Computed values

orthorhombic Cu2GeSe3 [Imm2] by PET-OMat-S (machine-learned potential) => volume 22.3 Å³/atom [expt.: Cu2GeSe3 (Cc): volume = 21.48 Å³/atom (293 K, diffraction)]